First-principles data

When CaAuInGa (Cmc2_1, no. 36) is calculated with DFT (r2SCAN), the a is 4.555 Å, the length of lattice vector b is 10.60 Å, the c lattice constant is 7.178 Å, the mass density is 8.082 g cm⁻³, the mean nearest-neighbour distance is 2.844 Å and the shortest interatomic distance is 2.737 Å.
We ran r²SCAN+rVV10 on a (10-10)-oriented Zr3MnAl3Si2 surface (P-62m, no. 189) (11.4 Å thick) and found that its density of states within about 0.2 eV of the Fermi energy is 0.400 states/eV per atom.
When Mg4Ir2GeSi (P-6m2) is calculated with MS-B86bl, the density of states within about 0.4 eV of the Fermi energy is 0.273 states/eV per atom.
We ran DFT (r2SCAN) on the (100) surface of RuRh4Pt4 (I4/mmm) (16.3 Å film) and found that its density of states within about 0.2 eV of the Fermi energy is 1.443 states/eV per atom.
When a (010)-oriented NbPtGe surface (Pnma, no. 62) (9.8 Å thick) is calculated with r²SCAN+SOC, the work function is 4.58 eV.
When the (10-10) surface of Sc3ZnAl3Ge2 (P-62m) (17.6 Å film) is calculated with hybrid DFT (HSE06), the density of states within about 0.2 eV of the Fermi energy is 0.300 states/eV per atom.
We ran PET-MAD-S 1.6 (machine-learned potential) on a sulfur dopant on a carbon site (S_{C}) (next to 2 Hf and 4 Ta) in HfTa4C5 (tetratantalum hafnium pentacarbide) (I4/m, no. 87) (1 out of 15) and found that its substitutional energy is 0.62 eV.
When a gold dopant on a nickel site (Au_{Ni}) (next to 4 Co, 2 Fe, 2 Mn and 4 Ni) in MnFeCo2Ni4 (P-4m2, no. 115) (1 out of 16) is calculated with DFT-PBEsol, the density of states within about 0.4 eV of the Fermi energy is 1.061 states/eV per atom, the spin polarisation of the electronic states near the Fermi level is -9.82 %, the total magnetic moment per cell is 43.58 μ_B and the largest single-site spin moment (m_max) is 3.012 μ_B.
When a neutral boron antisite on the selenium site (B_{Se}) in a sheet of BSe (boron monoselenide) (supercell of 36 atoms, under boron-rich conditions) is calculated with WC (remark: doubtful: it includes the strain energy of another functional's geometry), the defect formation enthalpy ΔHf is 2.49 eV.
When a neutral gallium antisite on the platinum site (Ga_{Pt}) in BaPtGa3 (I4mm, no. 107) (periodic cell with 25 atoms) is calculated with hybrid DFT (HSE06), the density of states within about 0.4 eV of the Fermi energy is 0.391 states/eV per atom.
We ran DFT (r2SCAN) on a neutral La interstitial in La3Ir4P4 (Immm) (33-atom cell) and found that its largest displacement of a host atom is 1.339 Å.
When the (001) surface of Mg5Ga2 (C2/c) (11.3 Å film) is calculated with MGGAC, the theoretical band-gap energy is 0.00 eV.
We ran DFT (r2SCAN) on a (110)-oriented ScHfIr2 surface (P4/mmm, no. 123) (8.8 Å thick) and found that its E_surf is 1.94 J/m2.
We ran hybrid DFT (HSE06) on the (100) surface of AlSnS2 (I4/mcm) (3.9 Å film) (remark: doubtful: it includes the strain energy of another functional's geometry) and found that its E_surf is 0.19 J/m2.
When La2Fe2CSi2 (C2/m, no. 12) is calculated with DFT-PBEsol, the formation energy from the elements is -0.65 eV/atom.
We ran HISS+SOC on TlPbBr3 (Cmcm, no. 63) and found that its theoretical smallest direct gap is 3.084 eV.
We ran SOGGA11 on Mo2S3 (P21/m) and found that its mean atomic volume is 16.0 Å³ per atom. Measurements on it find a volume of 16.48 Å³/atom (diffraction).
We ran PET-MAD-S 1.6 (machine-learned potential) on SrMg2Cu2Sn2 (R-3m, no. 166) (remark: without LO-TO splitting) and found that its maximum zone-center phonon frequency (no LO-TO splitting) is 275 cm-1.
We ran DFT-PBEsol on a lithium dopant on a zirconium site (Li_{Zr}) in cubic barium zirconate (1 out of 8) (remark: doubtful: the moment doesn't fit the electron count, so bands are partly filled on this k-mesh) and found that its total magnetic moment per cell is 2.347 μ_B and its largest single-site spin moment (m_max) is 0.308 μ_B.
When SmSeO3Cl (Pnma, no. 62) is calculated with HISS, the net magnetization is 0.83 Bohr magnetons per atom.
We ran DFT-PBEsol on a (11-20)-oriented V3CrAl2C2 surface (P3m1, no. 156) (5.7 Å thick) and found that its net magnetization is 0.12 Bohr magnetons per atom.
We ran DFT-PBEsol on a (001)-oriented B1 chromium nitride surface (6.1 Å thick) (remark: not the ground state) and found that its work function is 4.11 eV.
When a (110)-oriented Ti4IrCu surface (P4/mmm, no. 123) (4.2 Å thick) is calculated with DFT-PBEsol, the E_surf is 2.20 J/m2.
When CaIrIn2 (Cmcm, no. 63) is calculated with GAM (remark: doubtful: it includes the strain energy of another functional's geometry), the formation energy from the elements is -0.11 eV/atom.
We ran MACE-MPA-0 (machine-learned potential) on ordered Ta0.375Nb0.625 (P4/mmm, no. 123) and found that its lowest ω_opt(Γ) (< 0 if imaginary) is 22.19 cm-1.
We ran DFT-PBEsol on the (110) surface of Sc2CrF8 (C2/m) (10.2 Å film) and found that its E_vac − E_CBM is 4.48 eV.
We ran PET-MAD-S 1.6 (machine-learned potential) on Ca4Zn3Cu3Al2 (Pm, no. 6) and found that its formation energy from the elements is -0.26 eV/atom.
We ran vdW-DF2 on Sc3Au4 (I4/mmm, no. 139) (remark: doubtful: the average over energy may be far from the value at the Fermi level itself, and can even change the other way) and found that its density of states within about 0.4 eV of the Fermi energy is 0.750 states/eV per atom.
When a chlorine dopant on a fluorine site (Cl_{F}) in SrCuF4 (I4/mcm, no. 140) (1 out of 16) is calculated with DFT (r2SCAN), the substitutional energy is 2.35 eV.
We ran hybrid DFT (HSE06) on a (010)-oriented Ca3YHf2As6 surface (C2/m, no. 12) (11.9 Å thick) and found that its density of states within about 0.2 eV of the Fermi energy is 0.275 states/eV per atom.
We ran r²SCAN+SOC on a (100)-oriented Sr8Ag surface (I4/mmm, no. 139) (6.8 Å thick) and found that its theoretical band-gap energy is 0.00 eV.
We ran PET-OMat-S (machine-learned potential) on Ti3PdPt2Ge2Si (Amm2, no. 38) and found that its polycrystalline shear wave velocity is 2.531 km/s and its θD from elastic constants is 338.6 K.